Computed values

Crystal & Space group & System & Functional & Remark & Result & observed \\
\hline
wurtzite CdS & P63mc, No. 186 & (0001) biaxial strain, ε = +3% & Stillinger-Weber (force field) & - & mean atomic volume 26.0 Å³ per atom & unstrained CdS (P63mc): volume 25.12 Å³/atom (diffraction) \\
rutile MgF2 & - & starting from orthorhombic Pnnm & HSE06 hybrid DFT & - & calculated VBM–CBM gap 9.52 eV & band gap 12.4 eV (reflectance) \\
GaAlN2 & P3m1 & - & PBEsol on HSE06 bands + spin-orbit coupling & - & spherically averaged electron mobility μ_n (300 K) 1138 cm²/Vs; electron mobility (⊥ c, 300 K) 1222 cm²/Vs; c-axis electron mobility μ_n (300 K) 970.5 cm²/Vs; mean μ_e in the strained plane at 300 K 1096 cm²/Vs; μ_e at 300 K (⊥ strained plane) 1222 cm²/Vs; Tr(μ_h)/3 at T = 300 K 42.90 cm²/Vs & Al0.5Ga0.5N (alloy, P63mc): electron mobility 33.6 cm²/(V s) (film, doped, 1.4e+18 carriers per cm³, 295 K, Hall mobility, van der Pauw Hall effect); Al0.5Ga0.5N (alloy, wurtzite, P63mc): hole mobility 2.7 cm²/(V s) (film, 2.2e+17 carriers per cm³, p-type, Mg-doped, on AlN/sapphire template) \\
K2NiF4-type Ca2SiO4 & I4/mmm, No. 139 & strained +3% in shear between [001] and [100] & r2SCAN meta-GGA & - & strain energy per atom 3.305 meV per atom; shearing stress 3.334 GPa & - \\
Ag2HgSiSTe3 & Cm, No. 8 & - & PBEsol+U & - & calculated lowest direct bandgap 0.314 eV & - \\
Ga6As5N & P31m & - & DFT (PBEsol) & - & Voigt–Reuss–Hill shear modulus 46.13 GPa; Hill-averaged Young's modulus 116.1 GPa; highest Γ-point phonon frequency of the simulation cell 533.5 cm⁻¹; alloy formation enthalpy from the P63mc parent compounds GaN and GaAs 78.05 meV per atom; Poisson's ratio (Voigt–Reuss–Hill average) 0.258; calculated Vickers hardness (empirical relation) 6.966 GPa & - \\
HfV3CN3 & Amm2, No. 38 & - & r2SCAN meta-GGA & - & heat of formation -1.17 eV per atom & - \\
GaAl2P3 & Imm2, No. 44 & under an applied pressure of 4 GPa & r2SCAN meta-GGA & - & mean atomic volume 19.6 Å³ per atom & - \\
Al2NP & P3m1 & - & DFT (PBEsol) & - & mean atomic volume 14.9 Å³ per atom & - \\
Ga5PAs4 & I-4m2, No. 119 & - & DFT (PBEsol) & - & harmonic mean of the directional hole effective masses 0.098 mₑ; Voigt–Reuss–Hill shear modulus 45.04 GPa; Hill-averaged Young's modulus 111.9 GPa; c11 140.3 GPa; c12 25.09 GPa & - \\
Na3InP2 & Ibam, No. 72 & (001) biaxial strain, ε = -3% & r2SCAN meta-GGA & - & direction-averaged optical dielectric constant 6.672; polarization-averaged long-wavelength refractive index 2.583 & - \\
Mg2SiO4 & Cmc21 & - & PBE0 & - & calculated lowest direct bandgap 7.544 eV & Mg2SiO4 (Pnma): optical gap 8.4 eV (optical absorption and reflectivity) \\
Ag2NaIrH6 & Fm-3m, No. 225 & - & AK13 & - & direction-averaged optical dielectric constant 4.343; polarization-averaged long-wavelength refractive index 2.084; extraordinary minus ordinary refractive index 0.000 & - \\
Ti5Rh3 & P4/mmm & - & vdW-DF2 & - & calculated VBM–CBM gap 0.00 eV & - \\
Hg4S2SeTe & P-4m2, No. 115 & - & DFT (PBEsol) & metallic, and in good metals electrons carry most of the heat; the lattice part leaves out scattering by electrons, so may be too high & lowest optical phonon frequency at Γ (imaginary shown as negative) 15.14 cm⁻¹; average κ_L at 300 K 0.483 W/(m·K); lattice thermal conductivity perpendicular to the c axis at 300 K 0.546 W/(m·K); κ_ph ∥ c at 300 K 0.357 W/(m·K); mean phonon thermal conductivity κ_ph at 300 K, excluding phonon-isotope scattering 0.484 W/(m·K) & - \\
KOsF6 & R-3, No. 148 & - & HSE06 hybrid DFT & - & lowest optical phonon frequency at Γ (imaginary shown as negative) 23.58 cm⁻¹ & - \\
Cu2Ga2Se3Te & C2 & +1.2% shear strain between [100] and [010] & HSE06 hybrid DFT & - & lowest optical phonon frequency at Γ (imaginary shown as negative) 61.77 cm⁻¹ & - \\
Li2InGaSe4 & I-4, No. 82 & uniaxially strained by +2% along [001] & r2SCAN meta-GGA & - & static dielectric constant 8.3 & - \\
Zn6S3Se2Te & R3m & - & HSE06 hybrid DFT & - & calculated VBM–CBM gap 1.27 eV & - \\
Sc2S3 & C2/m, No. 12 & uniaxially strained by -2.25% along [010] & DFT-LDA & - & mean atomic volume 19.7 Å³ per atom & - \\
monoclinic As2Te3 & - & (001) biaxial strain, ε = -2% & r2SCAN+D3(BJ) & - & mean atomic volume 28.4 Å³ per atom & unstrained As2Te3 (C2/m): volume 28.35 Å³/atom (300 K, diffraction) \\
CsY2TlS4 & P-6m2, No. 187 & - & HLE16 & - & electron band mass 1.13 mₑ & - \\
Fe2Ta2TeSe5 & Pm, No. 6 & - & HSE06+D3(BJ) & not the ground state & mean atomic volume 21.5 Å³ per atom & - \\
SrLaAg2Ga2 & P-3m1, No. 164 & - & DFT-LDA & - & mean atomic volume 23.1 Å³ per atom & - \\